{"compound": "LiBF4", "space_group": "R3", "method": "r2SCAN", "G [GPa]": 3, "tensile modulus [GPa]": 9}
{"compound": "CsNiICl2", "space_group": "P4/mmm", "method": "r2SCAN+U+rVV10", "D_calc [g cm⁻³]": 4.66}
{"compound": "NiAlSi", "space_group": "P4/nmm", "system": "spin-unpolarized", "method": "r2SCAN", "heat of formation [eV/atom]": -0.48}
{"compound": "sodium orthostannate (Na4SnO4)", "space_group": "P-1", "method": "PBE", "D_calc [g cm⁻³]": 3.30, "energy relative to competing phases [meV per atom]": 23, "atomisation energy per atom [eV/atom]": 3.74}
{"compound": "YbFeGe", "space_group": "C2/m", "method": "r2SCAN", "volume per atom [Å³/atom]": 19.5, "experimental value": "volume = 18.36 Å³/atom (diffraction)"}
{"compound": "Nb2N3", "space_group": "Pnma", "method": "the RPA on formation and cohesion (on PBEsol's orbitals)", "ACFDT-RPA formation energy [eV/atom]": -0.95}
{"compound": "gamma-triphosphorus pentanitride", "method": "r2SCAN", "heat of formation [eV/atom]": -0.33, "experimental value": "P3N5 (phase not stated): formation enthalpy = -71.4 kcal/mol (relative to white phosphorus)"}
{"compound": "CsMgAlF6", "space_group": "Imma", "method": "r2SCAN", "D_calc [g cm⁻³]": 3.91, "energy relative to competing phases [meV per atom]": -44, "atomisation energy per atom [eV/atom]": 5.00}
{"compound": "Mg5Mn2O7", "space_group": "I4/mmm", "method": "r2SCAN", "largest site-resolved magnetic moment [μ_B]": 4.10, "magnetization [T]": 0.00, "energy advantage of parallel spin alignment over the best alternative arrangement [meV per magnetic atom]": -112}
{"compound": "MnTiN", "space_group": "P4/nmm", "method": "r2SCAN", "largest site-resolved magnetic moment [μ_B]": 2.97, "magnetization [T]": 0.00, "spin polarization ratio at the Fermi energy (absolute value) [%]": 0.0, "energy advantage of parallel spin alignment over the best alternative arrangement [meV per magnetic atom]": -81}
{"compound": "LiNbO2", "space_group": "P63/mmc", "method": "PBE", "G [GPa]": 98, "tensile modulus [GPa]": 242}
{"compound": "α-lithium vanadyl phosphate", "method": "r2SCAN+U", "magnetic moment per atom [μB per atom]": 0.00}
{"compound": "ScRu2Si2", "space_group": "Pbcm", "method": "r2SCAN", "bulk modulus B_0 [GPa]": 197}
{"compound": "La2GaGe2", "space_group": "Immm", "method": "r2SCAN", "D_calc [g cm⁻³]": 6.61, "energy relative to competing phases [meV per atom]": 108, "atomisation energy per atom [eV/atom]": 4.47, "total DOS at the Fermi energy [per eV per atom]": 0.61}
{"compound": "K3OF", "space_group": "R3c", "method": "r2SCAN", "magnetic moment per atom [μB per atom]": 0.00}
{"compound": "CaSO4", "space_group": "I-4", "method": "HSE06", "magnetic moment per atom [μB per atom]": 0.00}
{"compound": "TiBeBN", "space_group": "P-3m1", "method": "r2SCAN", "heat of formation [eV/atom]": -1.21}
{"compound": "CoOsO4", "space_group": "I-4", "method": "PBE", "magnetic moment per atom [μB per atom]": 0.17}
{"compound": "BiMnS2Br", "space_group": "C2/m", "method": "r2SCAN+rVV10", "largest site-resolved magnetic moment [μ_B]": 4.35, "magnetization [T]": 0.00, "energy advantage of parallel spin alignment over the best alternative arrangement [meV per magnetic atom]": -30}
{"compound": "Cu2O3", "space_group": "R-3c", "system": "start: r²SCAN", "method": "spin-polarised G₀W₀@r2SCAN (with PBEsol+U's spin-orbit coupling added)", "E_g (r²SCAN+G₀W₀+SOC) [eV]": 1.02, "CBM spin splitting (G0W0+SOC, r²SCAN starting point) [eV]": 0.00, "r2SCAN+G0W0+SOC separation between the conduction band edge and the lowest unoccupied d state [eV]": 0.00}
{"compound": "Na2SrSnI6", "space_group": "P21/m", "method": "r2SCAN", "D_calc [g cm⁻³]": 3.40, "energy relative to competing phases [meV per atom]": 29, "atomisation energy per atom [eV/atom]": 2.79}
{"compound": "Lu6VSb2", "space_group": "P-62m", "method": "r2SCAN", "largest site-resolved magnetic moment [μ_B]": 2.26, "magnetization [T]": 0.02, "spin polarization ratio at the Fermi energy (absolute value) [%]": 50, "energy advantage of parallel spin alignment over the best alternative arrangement [meV per magnetic atom]": 76.6}
{"compound": "Co3PdH", "space_group": "Pm-3m", "method": "PBE", "magnetic moment per atom [μB per atom]": 1.01}
{"compound": "ordered K0.75Na0.25NO3", "space_group": "R3", "method": "r2SCANh", "calculated lowest direct bandgap [eV]": 3.64, "D_calc [g cm⁻³]": 2.22, "energy relative to competing phases [meV per atom]": 8}